First-principles data

Crystal & Symmetry & Case & Method & Remark & Computed band gap [eV] & experiment \\
\hline
Ga3AlO6 & No. 155 & - & PBEsol & - & 3.32 & Al0.5Ga1.5O3 (alloy, monoclinic beta, C2/m): band gap = 5.15 eV (film, XPS energy loss onset) \\
In3As2Sb & No. 8 & - & PBE & - & 0.00 & - \\
InCuO & P4322 & at 4.5 GPa & PBE & - & 0.00 & - \\
Mg5ZnO6 & No. 12 & - & HSE06@PBE & - & 5.50 & - \\
Hf2ZrSi3N8 & P1 & - & GLLB-SC & - & 4.80 & - \\
HfTiO4 & No. 109 & +2.25% biaxial strain in the (001) plane, other dimensions held & GW (G₀W₀@PBE) & - & 3.84 & HfTiO4 (orthorhombic, Pbcn): optical gap = 3.42 eV (film, annealed, indirect allowed transition, XPS Hf:Ti 0.38:0.62, optical absorption) \\
Hf2CSi & R-3m & - & LDA & - & 0.00 & - \\
Co2AgPd2Si5 & No. 99 & - & TPSS & - & 0.00 & - \\
GaInN2 & No. 166 & - & PBE & - & 0.52 & In0.5Ga0.5N (alloy, wurtzite, P63mc): band gap = 1.75 eV (film, 295 K, optical absorption) \\
NaCuSe & P4/nmm & -2.4% uniaxial strain along [110] & HSE06 & - & 1.28 & - \\
CuAu-ordered GaAlAs2 & P-4m2 & +2% biaxial strain in the (001) plane & GW (G₀W₀@PBE) & - & 1.27 & - \\
LiMgAlF6 & P-31c & - & B3LYP & - & 10.16 & - \\
ScInO3 & No. 155 & - & LDA & - & 2.65 & - \\
HfMn6Ga6 & No. 191 & - & r2SCAN & - & 0.00 & - \\
Ga2CS & No. 156 & - & r2SCAN & - & 1.54 & - \\
Hf5ZrN6 & No. 187 & -3% biaxial strain in the (0001) plane & LDA (VWN) & - & 0.00 & - \\
GeHf5N8 & No. 82 & +2% biaxial strain in the (001) plane, other dimensions held & TPSS & - & 1.85 & - \\
ZnP2O6 & Cc & -1% uniaxial strain along [100] & HSE06@PBE & doubtful: the step to a band edge, which was taken from another method's bands, may not hold here & 6.88 & - \\
MgZnSe2 & No. 156 & +0.8% biaxial strain in the (0001) plane & vdW-DF-cx & - & 1.69 & - \\
MgZnO2 & No. 156 & +1.6% uniaxial strain along [0001], other dimensions held & GW (G₀W₀@PBE) & - & 3.32 & MgZnO2 (alloy, P63mc): band gap = 4.5 eV (film) \\
Nb2W2As3P5 & No. 8 & +1% uniaxial strain along [010] & PBEsol & - & 0.00 & - \\
WO3 & No. 63 & +2.4% uniaxial strain along [001] & PBE0@PBE & - & 3.29 & unstrained WO3 (phase not stated): band gap = 2.7 eV (indirect, approximate) \\
InGa2AlO6 & R3 & +3% uniaxial strain along [0001] & HSE06@PBE & - & 4.21 & - \\
Mg2HfTiO6 & No. 225 & - & PBEsol & - & 1.19 & - \\
Ta3SbO10 & No. 6 & - & PBE0@PBE & - & 3.37 & - \\
GeSi3O8 & No. 81 & +0.8% biaxial strain in the (001) plane & HSE06@PBE & - & 7.08 & - \\
Li2TaNbO6 & No. 148 & at 2 GPa & LDA (VWN) & - & 2.77 & - \\
BaIr2B2 & No. 139 & on the lattice of BaIr2P2 & PBE & - & 0.00 & - \\
Al5GaN6 & No. 157 & -3% uniaxial strain along [0001] & HSE06@PBE & - & 5.09 & - \\
Cr2WMoN4 & Pmm2 & - & r2SCAN & - & 0.00 & - \\
YSc2InN4 & No. 119 & +2% biaxial strain in the (001) plane, other dimensions held & PBE & - & 0.80 & - \\
VAl3O6 & No. 146 & -3% biaxial strain in the (0001) plane, other dimensions held & PBEsol & - & 0.00 & - \\